Simulation summary

With GGA-PBEsol, we obtain for Ba4Al6O12S (I-43m) a volume of 18.5 Å³ per atom. With r²SCAN, we obtain for Pd2Ge2TeSe (P21) a volume of 20.0 Å³ per atom. Calculations on WPt5 intermetallic (P4/mmm) (at 20 GPa) with EAM (force field) yield a volume of 14.4 Å³ per atom. Calculations on VPd2 intermetallic (Immm) (-1% biaxial strain in the (010) plane) with PET-MAD-S 1.6 (machine-learned potential) yield a volume of 14.0 Å³ per atom. Measurements on unstrained VPd2 (Immm) find a volume of 14.18 Å³/atom (diffraction). With GGA-PBEsol, we obtain for MnPtAl (P63/mmc) a volume of 14.1 Å³ per atom. With LAK, we obtain for Pd5PbP (P4/mmm) a volume of 17.4 Å³ per atom. Calculations on Zn2GaMg intermetallic (Pmma) (-1% uniaxial strain along [001]) with r²SCAN yield a volume of 16.3 Å³ per atom. Calculations on NiTe2 (Cmcm) with rVV10 yield a volume of 24.5 Å³ per atom. As measured, NiTe2 (P-3m1) has a volume of 22.94 Å³/atom (diffraction). With WC, we obtain for KAlSe2 (I-42d) (at 2 GPa) a volume of 26.1 Å³ per atom. With PET-OMat-S (machine-learned potential), we obtain for Sc2PSe (Pmmn) a volume of 19.7 Å³ per atom. With PET-MAD-S 1.6 (machine-learned potential), we obtain for Sn4S3Te (Amm2) (remark: doubtful: it relaxed to a cell whose proportions differ from the given one's by over 8%) a volume of 28.5 Å³ per atom. With PET-MAD-S 1.6 (machine-learned potential), we obtain for Y2Hg2In (P4/mbm) (-3% biaxial strain in the (100) plane) a volume of 25.2 Å³ per atom.